Benchmark for LaRuSi3 (I4mm)

Lattice constant c
- calculated, r2SCAN meta-GGA: 9.985 Å
- calculated, DFT (PBEsol): 9.906 Å
- calculated, DFT (PBE): 9.993 Å
- measured: 9.938 Å (tetragonal BaNiSn3 type, powder X-ray diffraction)

Debye temperature
- calculated, r2SCAN meta-GGA: 419 K
- measured: 439 K (polycrystal, calorimetric, low-temperature specific heat)

Lattice constant a
- calculated, r2SCAN meta-GGA: 4.26 Å
- calculated, DFT (PBE): 4.269 Å
- calculated, DFT (PBEsol): 4.225 Å
- measured: 4.26 Å (tetragonal BaNiSn3 type, powder X-ray diffraction)
- measured: 4.264 Å (single crystal, 300 K, single-crystal X-ray diffraction)
- measured: 4.263 Å (BaNiSn3-type tetragonal, powder X-ray diffraction)

Band gap
- calculated, r²SCAN+rVV10: 0.00 eV
- calculated, RPBE: 0.00 eV
- calculated, vdW-DF2: 0.00 eV
- calculated, WC: 0.00 eV
- calculated, HSE06 hybrid DFT: 0.00 eV
- calculated, LAK: 0.00 eV
- calculated, DFT (PBEsol): 0.00 eV
- calculated, HSE12s: 0.00 eV
- calculated, mBEEF: 0.00 eV
- calculated, PBEsol+SOC: 0.00 eV
- calculated, DFT-LDA: 0.00 eV
- calculated, revPBE: 0.00 eV
- calculated, DFT (PBE): 0.00 eV
- calculated, r2SCAN meta-GGA: 0.00 eV
- measured: 0 eV (a metal, no gap)